First-principles data

| Compound | Symmetry | Case | Functional | Result | observed |
|---|---|---|---|---|---|
| AlPO4 | I23 | - | r2SCAN | volume per atom 23.8 Å^3/atom | AlPO4 (P3221): volume 12.88 Å³/atom (298 K, diffraction) |
| lithium rhenium bromide (Li<sub>2</sub>ReBr<sub>6</sub>) | P-31m, #162 | - | r²SCAN+rVV10 | E<sub>f</sub> -1.02 eV per atom | - |
| vacancy-ordered double perovskite PtCs<sub>2</sub>Br<sub>6</sub> | Fm-3m, #225 | - | DD-r²SCANH with spin-orbit coupling | calculated electronic band gap 3.13 eV | optical gap 1.88 eV (powder) |
| Y2Te3 | P-3m1 | - | r²SCAN+rVV10 | E<sub>f</sub> -1.60 eV per atom | - |
| MgPbGe<sub>2</sub>O<sub>6</sub> | C2/c, #15 | - | r²SCAN+rVV10 | volume per atom 12.6 Å^3/atom | - |
| CsKCa2F6 | Fm-3m | no spin | r2SCAN | E<sub>f</sub> -3.71 eV per atom | - |
| Al2Se3 | Pca21 | - | HSEsol | calculated electronic band gap 3.47 eV | Al2Se3 (α): band gap 3.1 eV |
| titanium tantalum boride (TiTaB<sub>6</sub>) | Cm, #8 | - | r2SCAN | volume per atom 8.3 Å^3/atom | - |